First-principles data

crystal & symmetry & case & theory & remark & calculated band gap [eV] & experiment \\
\hline
In₄AlAs₃Sb₂ & R3m & biaxially strained by +0.75% in the (0001) plane & r2SCAN+rVV10+SOC & - & 0.0 & - \\
LuCuSe₂ & C2/m & - & HSE06 & - & 2.1 & - \\
Rb₂CaThSe₄ & P2/m & - & HSE06 & - & 2.8 & - \\
KSnO3 & P4mm & - & HSE06 & - & 0.0 & - \\
MgAg₂GeSe₄ & I-4 & uniaxial strain ε = +0.8% along [100] & HSE06 & - & 1.6 & - \\
BeHgZnS3 & Imm2 & - & LDA & - & 1.1 & - \\
PbSe & P3m1 & - & rVV10 & - & 0.2 & PbSe (phase not stated): band gap = 0.26 eV (300 K, thermal band gap) \\
TiMnTe₄ & P-3m1 & P = 0.5 GPa & HISS & - & 0.0 & - \\
Ba4Pb2BiAsSb2 & Pm & - & HSE06 & - & 0.4 & - \\
AlBN₂ & Pmc2₁ & (100)-plane biaxial strain: -3.6%, cell clamped out of plane & WC & - & 4.6 & - \\
ScGa₂AlSb₄ & C2/m & - & LDA & - & 0.0 & - \\
ZnMn3Te4 & R3m & - & HSE12s & not the ground state & 1.8 & - \\
BaPdZn₂Sn & Imm2 & P = 2 GPa & rev-vdW-DF2 & - & 0.0 & - \\
MgLaAgAu & R3m & - & r2SCAN & - & 0.0 & - \\
MgHgSiGeAs4 & I-4 & - & MN12-SX & - & 1.0 & - \\
ZnPd2Cu & Fm-3m & +1.6% biaxial strain in the (110) plane, other dimensions held & HSE06 & - & 0.0 & - \\
rutile SnO2 & P42/mnm & - & DD-RSH-CAM & - & 4.0 & band gap = 3.6 eV (bulk) \\
WMoO6 & R3m & +2% uniaxial strain along [0001] & HSE06 & - & 3.5 & - \\
Sc₃Zn₂Ga & P-3m1 & - & WC & - & 0.0 & - \\
GaAl₄As₄Sb & Imm2 & at the lattice parameters of InAl₄As₄Sb & DD-r2SCANH & - & 1.8 & - \\
fluorite CeO₂ & - & - & DD-r2SCANH & - & 3.3 & band gap = 3.19 eV \\
half-Heusler ScPdSb & F-43m & - & HSE06 & - & 0.5 & band gap = 0.23 eV \\
W₈Al₃C & P422 & - & HSE06 & - & 0.0 & - \\
palmierite-type Ba₃Nb₂O₈ & R-3m & biaxially strained by -1.6% in the (0001) plane & HISS & - & 7.0 & - \\
Li₂ThSnSe₄ & P2/m & biaxially strained by -1% in the (001) plane & HSE06 & - & 1.2 & - \\
Ca₃SnF₂ & Cmcm & biaxially strained by +0.8% in the (001) plane & PBE0+SOC & - & 2.1 & - \\
ScZnAlO₄ & R3m & uniaxial strain ε = +1.2% along [0001] & mTASK & - & 5.0 & - \\
MgSnO2 & I4mm & +1% biaxial strain in the (100) plane & HSE06+D3 & - & 2.9 & - \\
Ag2PbO2 & C2/c & - & PBEsol & - & 1.0 & - \\
Ag₄S₃O₃ & P1 & biaxially strained by -2% in the (100) plane & r2SCANh & doubtful & 0.9 & - \\
YVIr₂Al & I-4m2 & - & PBEsol & - & 0.0 & - \\
delafossite YCuO₂ & R-3m & - & HSE06 & - & 3.9 & YCuO2 (phase not stated): optical gap = 3.5 eV \\